Calculated properties

r2SCAN meta-GGA gives Fe2PtGa in F-43m a volume of 13.3 Å³/atom. DFT (PBE) gives rhombohedral BCN in R3m a volume of 12.2 Å³/atom. r2SCAN+rVV10 gives tetragonal ZnBe2N2 in I4/mmm a volume of 10.0 Å³/atom. r2SCAN+rVV10 gives tetragonal Cs2K2OI2 in I4/mmm a volume of 38.9 Å³/atom. r2SCAN meta-GGA predicts that trigonal CsLuCd3Te5 in P3m1 has a volume of 36.8 Å³/atom. r2SCAN+rVV10 predicts that rhombohedral Rb2Zr(BO3)2 in R-3m has a volume of 13.6 Å³/atom. r2SCAN+rVV10 gives RbInSb2 in P42/ncm a volume of 39.3 Å³/atom. r2SCAN+U gives orthorhombic KCr2F6 in I212121 a volume of 17.3 Å³/atom. r2SCAN meta-GGA gives Na2LiBO3 in P21/m a volume of 13.6 Å³/atom. r2SCAN+rVV10 predicts that wolframite-type ZnWO4 has a volume of 10.8 Å³/atom. Measurements on ZnWO4 (P2/c) find a volume of 11.03 Å³/atom (diffraction). rev-vdW-DF2 gives monoclinic SO3Cl2 in P21 a volume of 20.0 Å³/atom. r2SCAN+D4 predicts that hexagonal Ge2Sb2Te5 in P-3m1 has a volume of 30.7 Å³/atom. r2SCAN meta-GGA predicts that tetragonal Li2MoReAl2 in P4/nmm has a volume of 16.3 Å³/atom. r2SCAN meta-GGA predicts that NdPdAg4As2 in P21/m has a volume of 19.2 Å³/atom. r2SCAN+rVV10 predicts that hexagonal ordered ZrI0.5Br1.5 in P-6m2 has a volume of 26.4 Å³/atom. r2SCAN+rVV10 gives tetragonal ThV2O6 in I4/mmm a volume of 12.4 Å³/atom. r2SCAN+rVV10 predicts that monoclinic ordered AtI0.5Cl0.5 in Pm has a volume of 40.8 Å³/atom. r2SCAN meta-GGA gives rhombohedral Cs3OCl in R-3 a volume of 38.6 Å³/atom. Experimentally, Cs3OCl (Pnma) has a volume of 34.30 Å³/atom (diffraction). r2SCAN0 gives rhombohedral LiAsF6 in R-3 a volume of 11.4 Å³/atom. r2SCAN meta-GGA gives cubic Tl2AgGaF6 in Fm-3m a volume of 15.9 Å³/atom. r2SCAN meta-GGA gives hexagonal K3Be4As4 in P-6m2 a volume of 24.5 Å³/atom. r2SCAN meta-GGA predicts that hexagonal Mn2FeBe3 in P63/mmc has a volume of 9.9 Å³/atom. r2SCAN+rVV10 gives tetragonal AgSbTe2 in I-42d a volume of 26.8 Å³/atom. In the lab, AgSbTe2 (P4/mmm) shows a volume of 27.91 Å³/atom (293 K, diffraction). r2SCAN meta-GGA predicts that orthorhombic TaW5B2H in Amm2 has a volume of 12.2 Å³/atom. r2SCAN meta-GGA predicts that tetragonal Rb2KAgH5 in I4/mcm has a volume of 20.0 Å³/atom. DFT (PBEsol) predicts that orthorhombic Cs2TiS3 in Cmcm has a volume of 30.0 Å³/atom. DFT (PBE) predicts that monoclinic Na4O(O2) in C2/m has a volume of 14.1 Å³/atom. r2SCAN meta-GGA gives monoclinic LiAuF4 in P21/c a volume of 13.8 Å³/atom. In experiments on LiAuF4 (C2/c), the volume is 12.22 Å³/atom (diffraction). r2SCAN+rVV10 gives trigonal KAl(CO3)2 in P-3m1 a volume of 13.5 Å³/atom. r2SCAN meta-GGA predicts that cubic BN in F-43m has a volume of 5.9 Å³/atom. Measurements on it find a volume of 5.91 Å³/atom (diffraction). vdW-DF-cx predicts that tetragonal CaSnS2 in I41/amd has a volume of 23.5 Å³/atom. r2SCAN meta-GGA gives Rb2Hg3In in R-3m a volume of 32.4 Å³/atom.